Calculated properties

| Formula | Symmetry | Case | Theory | Remark | Result | measured |
|---|---|---|---|---|---|---|
| Ag1 Cl6 In1 Rb2 | Fm-3m | same cell size and shape as Rb2AgGaCl6 | DD-r²SCANH | - | theoretical E_g 3.73 eV | - |
| scandium orthotantalate (ScTaO4) | I4_1md | - | DFT (LDA) | - | orientationally averaged effective hole mass (harmonic average) 2.027 m0 | - |
| Bi1 Mn1 Ru2 | Fm-3m | same cell size and shape as MnRu2Sb | DFT (r2SCAN) | without LO-TO splitting | highest-frequency Γ mode without LO–TO splitting 238 1/cm | - |
| Cd1 Cs1 Sb1 | P4/nmm | same cell size and shape as CsCdAs | DFT (r2SCAN) | - | softest optical mode frequency at q = 0 (negative if unstable) 33.38 1/cm | - |
| Rb2 S4 Sn1 Sr1 | I-42m | - | PBEsol+D3 | - | softest optical mode frequency at q = 0 (negative if unstable) 66.07 1/cm | - |
| Au1 Ga1 Li1 Y1 | F-43m | - | DFT-PBEsol | - | B_0 71 GPa | - |
| Cd1 Pb2 Se2 Te1 | P-3m1 | - | CAM-B3LYP+SOC | - | theoretical E_g 2.65 eV | - |
| 4H-carborundum | - | - | DFT (LDA) | - | volume 10.1 Å³ per atom | SiC (24-layer polytype, R3m): volume 10.37 Å³/atom (diffraction) |
| Al3 Nb2 Pd6 Ta1 | Cmmm | - | DFT (LDA) | - | density of states within about 0.4 eV of the Fermi energy 0.603 states/eV per atom | - |
| Al3 In1 P4 | Amm2 | pressure: 3 GPa | hybrid DFT (HSE06) | - | theoretical direct gap E_g,dir 2.118 eV | - |
| As1 La1 Zn1 | P6_3/mmc | - | DFT (r2SCAN) | - | density of states within about 0.2 eV of the Fermi energy 0.310 states/eV per atom | - |
| Y4HfZrZn6 | C2/m | - | MACE-MPA-0 (machine-learned potential) | - | polycrystalline transverse sound velocity 1.991 km s⁻¹; Debye temperature from elastic wave velocities 240.4 K | - |